[MACE-MPA-0 (machine-learned potential)] Ca2AlNbO6 [P21/c]: atomic volume = 11.5 Å^3/atom
[optB88-vdW] zincblende boron monophosphide: atomic volume = 11.7 Å^3/atom [lab value: volume = 11.68 Å³/atom (diffraction)]
[MACE-MPA-0+D3(BJ) (machine-learned potential)] CdI2-type CaI2 [P-3m1]: atomic volume = 40.2 Å^3/atom
[MACE-MPA-0 (machine-learned potential)] Bi2OSr4 [I4mm, no. 107] (remark: doubtful): atomic volume = 32.0 Å^3/atom
[r²SCAN] As3Ca3Mg6P2Sb [P31m, no. 157]: atomic volume = 23.6 Å^3/atom
[SevenNet-0 (machine-learned potential)] CaSnN2 [R-3m]: atomic volume = 13.4 Å^3/atom
[HSE] CuO2Rb [P2_1/m, no. 11]: atomic volume = 19.7 Å^3/atom [lab value: CuO2Rb (Cmcm): volume = 19.50 Å³/atom (diffraction)]
[MACE-MPA-0 (machine-learned potential)] SmCuSb2 [P4/nmm]: atomic volume = 23.8 Å^3/atom
[r²SCAN] Co2Cu3Zr3 [P-62m, no. 189]: atomic volume = 15.6 Å^3/atom
[HSE] alpha-lanthanum disulphide [P2_1/c, no. 14]: atomic volume = 23.0 Å^3/atom [lab value: LaS2 (Pnma): volume = 22.93 Å³/atom (diffraction)]
[GGA-PBEsol] Bi2GaTa3Zr3 [P-62m, no. 189] (remark: doubtful: the cell's symmetry or starting geometry may have kept it from a lower structure): atomic volume = 20.5 Å^3/atom
[GGA-PBEsol] RbNaMgCdBi2 [Pmm2]: atomic volume = 33.0 Å^3/atom
[MACE-MPA-0 (machine-learned potential)] dicalcium manganate [Pbam, no. 55]: atomic volume = 12.1 Å^3/atom
[r²SCAN] MnCoNi2Al4 [P4/mmm] (remark: doubtful: a missing or small moment may come from starting with too little spin, or none): atomic volume = 11.7 Å^3/atom
[r²SCAN] AgAl2Mn [P4/mmm, no. 123]: atomic volume = 14.9 Å^3/atom
[PET-OMat-S (machine-learned potential)] AlGe3Ni4Y2 [P-4m2, no. 115]: atomic volume = 16.0 Å^3/atom
[HSE] Al5CoNiTi4 [Pm, no. 6]: atomic volume = 15.2 Å^3/atom
[GGA-PBEsol] AsBa2F2PRu2 [Imma, no. 74]: atomic volume = 19.7 Å^3/atom
[PET-OMat-S (machine-learned potential)] Ge2IrNi [Pmc2_1, no. 26]: atomic volume = 14.8 Å^3/atom
[GGA-PBEsol] AlCo2IrY2 [C2/m, no. 12]: atomic volume = 16.1 Å^3/atom
[GGA-PBEsol] CaGe4O9 [C2]: atomic volume = 12.1 Å^3/atom
[HSE] Ag4AlAu3Cu [Cm, no. 8]: atomic volume = 16.7 Å^3/atom
[r2SCAN+D3(BJ)] Ca4GeN4Rh4Si2Sn [Pm, no. 6]: atomic volume = 16.4 Å^3/atom
[GGA-PBEsol] LaMgRu [P-62m, no. 189]: atomic volume = 21.3 Å^3/atom